First-principles data

* tetragonal MgScS<sub>2</sub>I (I-4m2, tetragonal), (001)-plane biaxial strain: -0.75%: PBE0 calculated minimum direct band gap 3.956 eV
* rhombohedral CsGeBr3 (R3m), +1.5% shear strain between [0001] and [11-20]: r2SCAN+D3(BJ) direction-averaged hole mass m<sub>h</sub> (harmonic mean) 0.065 m_0
* TmVO4 (I41/amd), -1% uniaxial strain along [110]: PET-OMat-S (machine-learned potential) strain energy per atom 0.303 meV/atom, uniaxial stress (+ tensile, − compressive) -0.739 GPa
* monoclinic Bi<sub>4</sub>NO<sub>4</sub>I (C2/m, monoclinic): MACE-MPA-0 (machine-learned potential) atomic volume 20.1 Å³/atom
* hexagonal NbMoCo<sub>6</sub> (P-6m2, hexagonal), pressurized to 2.5 GPa: LDA density of states within about 0.2 eV of the Fermi energy 0.956 states/eV per atom
* diaspore (HAlO<sub>2</sub>) (Pnma, orthorhombic): PBE0 calculated minimum direct band gap 8.458 eV
* Mo<sub>2</sub>Se<sub>3</sub>S, two-dimensional crystal: HSE06@PBE calculated electronic band gap 2.11 eV
* tetragonal Fe (I4/mmm, tetragonal): LDA (remark: doubtful) atomic volume 9.7 Å³/atom [measured: Fe (Im-3m): volume = 11.70 Å³/atom (8 K, diffraction)]
* TaNbW2 (C2/m), C2/m order with 67% unlike pairs: GGA-PBE atomic volume 17.0 Å³/atom
* trigonal PbSi<sub>4</sub>C<sub>3</sub>Ge<sub>2</sub> (P3m1, trigonal): GGA-PBE atomic volume 15.4 Å³/atom
* tetragonal CsScCl<sub>4</sub> (P4<sub>2</sub>/nmc, tetragonal): GGA-PBEsol direction-averaged hole mass m<sub>h</sub> (harmonic mean) 2.011 m_0
* rhombohedral AlGaO<sub>3</sub> (R3c, rhombohedral), (0001)-plane biaxial strain: +3.6%: r²SCAN atomic volume 9.5 Å³/atom